DFT results

According to r2SCAN, monoclinic La2Cr2Si2N [C2/m] has a volume of 18.6 Å³/atom. According to r2SCAN, orthorhombic Y3Au2Ga7 [Cmmm] has a volume of 19.8 Å³/atom. At the r2SCAN level, tetragonal BaPdGa2Ge [I4mm] shows a volume of 21.8 Å³/atom. At the r2SCAN level, monoclinic Y4V2Zn3C3 [C2/c] shows a volume of 17.0 Å³/atom. At the r2SCAN level, cubic Sr6Ag16N [Im-3m] shows a volume of 22.0 Å³/atom. At the r2SCAN level, monoclinic NiRhIr [C2/m] shows a volume of 13.0 Å³/atom. At the r2SCAN level, monoclinic ScVO4 [C2/m] shows a volume of 12.7 Å³/atom. In experiments on ScVO4 (I41/amd), the volume is 11.72 Å³/atom (diffraction). According to r2SCAN, hexagonal BaLuSi4N7 [P63mc] has a volume of 11.8 Å³/atom. According to r2SCAN, tetragonal La2MnPd4As3 [P-4m2] has a volume of 19.6 Å³/atom. According to r²SCAN+rVV10, La6P5F [C2/m] has a volume of 26.2 Å³/atom. At the r2SCAN level, Zr3CoGe3 [C2/m] shows a volume of 17.4 Å³/atom. According to r2SCAN, tetragonal Cs2PtF5 [P4/mmm] has a volume of 22.3 Å³/atom. According to r²SCAN+rVV10, Ba3La2UP6 [C2/m] has a volume of 29.3 Å³/atom. According to r2SCAN, monoclinic NbAl [P21/m] has a volume of 16.7 Å³/atom. At the r2SCAN level, Y2PdPt4Si3 [P-4m2] shows a volume of 17.6 Å³/atom. At the r2SCAN level, tetragonal ScRuSn [P4/nmm] shows a volume of 20.5 Å³/atom. At the r2SCAN level, orthorhombic ZrCoB4 [Pbam] shows a volume of 8.7 Å³/atom. At the r²SCAN+rVV10 level, TlGeAsTe3 [P21/m] shows a volume of 30.0 Å³/atom. According to r²SCAN+U, cubic K4PaPu3O12 [Im-3m] has a volume of 15.8 Å³/atom. According to r²SCAN+rVV10, monoclinic La6Pt2AsSe3 [C2/m] has a volume of 28.4 Å³/atom. At the r²SCAN+rVV10 level, monoclinic NaTlWS4 [P21/m] shows a volume of 26.4 Å³/atom. At the r2SCAN level, orthorhombic YbPdZn [Pnma] shows a volume of 19.2 Å³/atom. According to r²SCAN+rVV10, K2MnSe2S [P-1] has a volume of 28.4 Å³/atom. According to r2SCAN, tetragonal Ca2PdSi2 [P4/mbm] has a volume of 20.3 Å³/atom. According to r2SCAN, triclinic Ag2PbAlF8 [P-1] has a volume of 14.2 Å³/atom. At the r2SCAN level, monoclinic CaPbSiO5 [C2/c] shows a volume of 13.0 Å³/atom. At the r2SCAN level, tetragonal Y3Ru2Ag [P4/mmm] shows a volume of 21.0 Å³/atom. According to r2SCAN, orthorhombic CePtAl2 [Cmcm] has a volume of 20.8 Å³/atom. At the r²SCAN+rVV10 level, tetragonal Cs2PuBr5Cl [I4mm] shows a volume of 35.8 Å³/atom. According to r2SCAN, monoclinic Sc6SnSb2Se3 [C2/m] has a volume of 22.9 Å³/atom. According to r2SCAN, TiTa3 [P4/mmm] has a volume of 17.8 Å³/atom. According to r²SCAN+rVV10, C8H8N2O4S2 [P-1] has a volume of 10.6 Å³/atom. When C8H8N2O4S2 (P-1) is measured, the volume is 11.59 Å³/atom (143 K, diffraction).